Computed values

tetragonal Pt4Cu2InGa (I4/mmm) by PET-OMat-S (machine-learned potential) -> atomic volume 15.1 A^3/atom
tetragonal NbWO5 (P4/nmm) by DFT-PBEsol -> atomic volume 14.0 A^3/atom
Cr12PdRh3 (Fm-3) by DFT-PBEsol -> atomic volume 12.0 A^3/atom
tetragonal Ru2CuAl3 (P4/mmm) by DFT-PBEsol -> atomic volume 13.1 A^3/atom
tetragonal VMo4Ge3 (I4/mcm) by PET-MAD-S 1.6 (machine-learned potential) -> atomic volume 14.7 A^3/atom
orthorhombic La2Y2PtCu3 (Pmm2) by vdW-DF2 -> atomic volume 25.6 A^3/atom
LiNiH3 (R-3m) by DFT-PBEsol -> atomic volume 6.6 A^3/atom
GeBi3O7 (C2221) by DFT-PBEsol -> atomic volume 13.6 A^3/atom
tetragonal yttrium niobate (I4_1/amd) by DFT (r2SCAN) -> atomic volume 14.6 A^3/atom; vs lab value: YNbO4 (C2/c): volume 12.22 Å³/atom (diffraction)
tetragonal ZrTi2V2N5 (I4/mmm) by r2SCAN+rVV10 -> atomic volume 9.7 A^3/atom
triclinic Zn2Cd3HgS4Se2 (P1) by Stillinger-Weber (force field) -> atomic volume 24.1 A^3/atom
orthorhombic GaAlSb2 (Pca2_1) by DFT-PBEsol -> atomic volume 26.2 A^3/atom
orthorhombic CoAg3Al4 (C222) by EAM (force field) (remark: doubtful: it relaxed to a cell whose proportions differ from the given one's by over 8%) -> atomic volume 16.0 A^3/atom
In3Ga4AlAs8 (Pm) by DFT (r2SCAN) -> atomic volume 24.8 A^3/atom
tetragonal Ti2NbWCu2 (P4mm) by DFT (r2SCAN) -> atomic volume 15.0 A^3/atom
monoclinic titanium disilicide (P2_1/m) by DFT (r2SCAN) -> atomic volume 14.2 A^3/atom; vs lab value: TiSi2 (Fddd): volume 14.14 Å³/atom (diffraction)
monoclinic Ba4SnTe3S12 (Pm) by PET-OMat-S (machine-learned potential) -> atomic volume 29.1 A^3/atom
Li2Hf3ZrN6 (Cm) by PET-OMat-S (machine-learned potential) -> atomic volume 11.7 A^3/atom
Al2YBiO6 (Cm) by DFT (r2SCAN) -> atomic volume 11.6 A^3/atom
orthorhombic Zr3O4 (Fmmm) by DFT (r2SCAN) -> atomic volume 12.4 A^3/atom
Zr6N6TeS2 (P-31m) by DFT-PBEsol -> atomic volume 15.0 A^3/atom
hexagonal Mg3ZnAl3Ge2 (P-62m) by PET-OMat-S (machine-learned potential) -> atomic volume 18.4 A^3/atom
Sn3Si2 (Imma) by GFN1-xTB (tight binding) -> atomic volume 28.3 A^3/atom
tetragonal WMo (P4/nmm) by DFT-PBEsol -> atomic volume 15.5 A^3/atom
Ra2MgF6 (I4/mmm) by DFT (r2SCAN) -> atomic volume 15.8 A^3/atom
Sn2SeTe (Pmm2) by DFT (r2SCAN) -> atomic volume 30.6 A^3/atom
Lu2O3 (R-3c) by r2SCAN+SOC -> atomic volume 13.6 A^3/atom; vs lab value: Lu2O3 (I213): volume 13.94 Å³/atom (diffraction)
tetragonal TaPt (P4/nmm) by EAM (force field) (remark: doubtful: it relaxed to a cell whose proportions differ from the given one's by over 8%) -> atomic volume 17.2 A^3/atom
orthorhombic V2CrPd (Ama2) by SOGGA (remark: doubtful) -> atomic volume 13.0 A^3/atom
orthorhombic V3W2Mo3 (Immm) by r2SCAN+SOC -> atomic volume 14.7 A^3/atom
Mn2Fe2Co (Fmmm) by DFT-PBEsol -> atomic volume 10.7 A^3/atom
tetragonal Fe2Ni10AsP (I4/mmm) by DFT (r2SCAN) -> atomic volume 11.5 A^3/atom